Formula & Space group & System & Theory & Remark & Maximum zone-center phonon frequency (no LO-TO splitting) [cm^-1] & experimental value \\
\hline
InGaAlP3 & P3m1 & - & GFN1-xTB (tight binding) & without LO-TO splitting & 379 & - \\
CaC2 (calcium carbide) & No. 139 & (100) in-plane biaxial strain of +2.4%, no out-of-plane cell relaxation & PET-OMAD-S (machine-learned potential) & without LO-TO splitting & 1835 & unstrained CaC2 (I4/mmm): highest zone-centre phonon 1860 cm⁻¹ (powder) \\